{"compound": "SrLaGa2", "space_group": "P-1", "system": "neutral native strontium interstitial (Sr_i), 32-atom host supercell, chemical potentials taken from the elemental phases", "method": "r2SCAN+SOC", "remark": "doubtful: it includes the strain energy of another functional's geometry", "formation enthalpy [eV]": 2.00}
{"compound": "Au12In3Sb", "space_group": "Fmm2", "method": "HSE03", "density of states within about 0.4 eV of the Fermi energy [states/eV per atom]": 0.256}
{"compound": "YLuNb2O8", "space_group": "P2", "system": "neutral oxygen vacancy (V_O) (site 4 of 4), 24-atom host supercell, chemical potentials taken from the elemental phases", "method": "DFT-PBEsol", "formation enthalpy [eV]": 6.35}
{"compound": "zinc diphosphide (ZnP2)", "space_group": "Pna21", "expt.": "ZnP2 (P41212): volume = 19.99 Å³/atom (diffraction)", "method": "PET-MAD-S 1.6 (machine-learned potential)", "atomic volume [Å3/atom]": 19.7}
{"compound": "Mg6Ir2Rh", "system": "(0001) film, about 8 Å thick (on the ordered crystal's own axes)", "method": "HISS", "calculated E_gap [eV]": 0.00}
{"compound": "PdCu4", "space_group": "C2/m", "method": "PET-OMat-S (machine-learned potential)", "bulk modulus B [GPa]": 149}
{"compound": "HgRhF6", "space_group": "R-3", "system": "antimony atom occupying a mercury lattice site (Sb_Hg), 1-in-4 replacement", "method": "HLE16", "net μ_spin per cell [μ_B]": 2.998, "largest atomic spin magnetic moment [μ_B]": 0.688}
{"compound": "Ta4AlC3", "space_group": "P63/mmc", "method": "LAK", "density of states within about 0.4 eV of the Fermi energy [states/eV per atom]": 0.320}
{"compound": "NbNi2Al", "space_group": "P4/mmm", "method": "MACE-MPA-0 (machine-learned potential)", "remark": "without LO-TO splitting", "ω_max(Γ) [cm⁻¹]": 314}
{"compound": "ScCu8Sn3", "space_group": "P3m1", "system": "neutral tin vacancy (V_Sn) (next to 12 Cu and 4 Sn), simulation box of 36 atoms", "method": "MS-PBEl", "density of states within about 0.4 eV of the Fermi energy [states/eV per atom]": 0.344}
{"compound": "SrCa4MgO6", "space_group": "C2/m", "method": "DFT-HSE06", "D_calc [g cm⁻³]": 3.718, "average nearest-neighbor distance [angstrom]": 2.311, "a [angstrom]": 5.847, "lattice constant b [angstrom]": 10.20, "unit-cell edge length c [angstrom]": 5.821, "lattice angle β of the conventional cell [°]": 108.7}
{"compound": "Ga2PAs", "space_group": "Pmc21", "system": "aluminum atom occupying a gallium lattice site (Al_Ga) (site 4 of 4), 6.25% Al doping", "expt.": "undoped GaP0.5As0.5 (alloy, F-43m): band gap = 2.05 eV", "method": "GW (G0W0@HSE06)", "remark": "doubtful: differences from other cells or methods may come from unequal k-meshes, smearings or other settings", "calculated widest gap in the density of states around E_F [eV]": 1.876, "calculated HOMO-LUMO energy gap ΔE_HL [eV]": 1.876}
{"compound": "Ru2B3", "space_group": "P63/mmc", "system": "aluminum atom occupying a boron lattice site (Al_B) (6-fold site), 1-in-24 replacement", "method": "r2SCAN+D3(BJ)", "density of states within about 0.4 eV of the Fermi energy [states/eV per atom]": 0.216}
{"compound": "PtPS(001) surface", "space_group": "P213", "system": "8.7 Å slab", "method": "PET-MAD-S 1.6 (machine-learned potential)", "specific surface energy [J/m2]": 0.47}
{"compound": "InGaSSe2", "space_group": "R3m", "system": "2D slab, 2 layers thick", "method": "PBEsol+D3(BJ)", "remark": "doubtful", "work function Φ [eV]": 4.22}
{"compound": "RbLiTe", "space_group": "P4/nmm", "method": "DFT-PBEsol", "elastic modulus C44 [GPa]": 8.79, "VRH Poisson's ratio": 0.257, "longitudinal sound speed in the polycrystalline material [km/s]": 2.987, "speed of sound (shear waves, polycrystal) [km/s]": 1.708, "Debye temperature from elastic constants [K]": 179.3}
{"compound": "Ba2Sr2PBr5", "space_group": "Immm", "method": "MACE-MPA-0+D3(BJ) (machine-learned potential)", "bulk modulus B [GPa]": 30}
{"compound": "YbP", "space_group": "Fm-3m", "system": "neutral H interstitial, 32-atom cell, P-rich", "method": "OFR2", "remark": "doubtful: it includes the strain energy of another functional's geometry", "formation enthalpy [eV]": 0.72}
{"compound": "CdHgTe2", "space_group": "P3121", "method": "DFT-HSE06", "calculated widest gap in the density of states around E_F [eV]": 1.450, "calculated HOMO-LUMO energy gap ΔE_HL [eV]": 1.450}
{"compound": "Sr2Cu3O5(100) surface", "space_group": "Cmmm", "system": "5.8 Å slab", "method": "r2SCAN+D3(BJ)", "density of states within about 0.2 eV of the Fermi energy [states/eV per atom]": 0.280}
{"compound": "MgLaCu2", "system": "(10-10) thin film, approx. thickness 8 Å, Co instead of the outermost Cu", "method": "DFT (LDA)", "density of states within about 0.2 eV of the Fermi energy [states/eV per atom]": 0.862, "degree of spin polarisation around E_F [%]": -8.89, "largest atomic spin magnetic moment [μ_B]": 0.495}
{"compound": "Zr4C2SbS", "space_group": "P-6m2", "method": "DFT-PBEsol", "elastic modulus C33 [GPa]": 283.9, "elastic modulus C44 [GPa]": 125.1, "VRH Poisson's ratio": 0.268, "longitudinal sound speed in the polycrystalline material [km/s]": 6.356, "speed of sound (shear waves, polycrystal) [km/s]": 3.581, "Debye temperature from elastic constants [K]": 468.2}
{"compound": "Hf6FeNi(100) surface", "space_group": "I4/mmm", "system": "4.5 Å slab", "method": "DFT-r2SCAN", "calculated E_gap [eV]": 0.00}
{"compound": "Co2CrS4", "space_group": "P-42m", "method": "rVV10", "atomic volume [Å3/atom]": 19.0}
{"compound": "ScTl2SbTe4", "space_group": "P2/m", "system": "cadmium atom occupying a thallium lattice site (Cd_Tl) (site 1 of 2), 1-in-8 replacement", "method": "DFT-HSE06", "calculated widest gap in the density of states around E_F [eV]": 0.297, "calculated HOMO-LUMO energy gap ΔE_HL [eV]": 0.000}
{"compound": "K3AuSe2", "space_group": "R-3c", "system": "neutral selenium-on-gold antisite (Se_Au), simulation box of 24 atoms", "method": "DFT-r2SCAN", "net μ_spin per cell [μ_B]": 1, "largest atomic spin magnetic moment [μ_B]": 0.258}
{"compound": "Nb6Mn5Ru", "space_group": "Immm", "system": "neutral niobium vacancy (V_Nb) (next to 6 Mn, 6 Nb and 2 Ru), simulation box of 24 atoms", "method": "DFT-HSE06", "density of states within about 0.4 eV of the Fermi energy [states/eV per atom]": 0.310}
{"compound": "IrPS3Se", "space_group": "C2/m", "method": "rVV10", "remark": "doubtful", "electron effective mass [m_0]": 0.78}
{"compound": "Y3Te2S2", "space_group": "P-1", "system": "neutral yttrium vacancy (V_Y) (next to 4 S and 2 Te), simulation box of 35 atoms", "method": "DFT-PBEsol", "remark": "doubtful: it relaxed to a cell whose proportions differ from the given one's by over 8%", "density of states within about 0.4 eV of the Fermi energy [states/eV per atom]": 0.179}
{"compound": "HfZrSbAs", "space_group": "P63mc", "system": "tantalum atom occupying a zirconium lattice site (Ta_Zr), 1-in-8 replacement", "method": "DFT-r2SCAN", "substitution energy E_sub [eV]": 2.16}
{"compound": "A15 tantalum metal", "expt.": "Ta (Im-3m): band gap = 0 eV (a metal, no gap)", "method": "HSE12s", "calculated E_gap [eV]": 0.00}
{"compound": "Cd2Zn8Se3S5Te2", "space_group": "C2", "method": "mBEEF", "remark": "doubtful: it includes the strain energy of another functional's geometry", "heat of formation [eV/atom]": -0.71}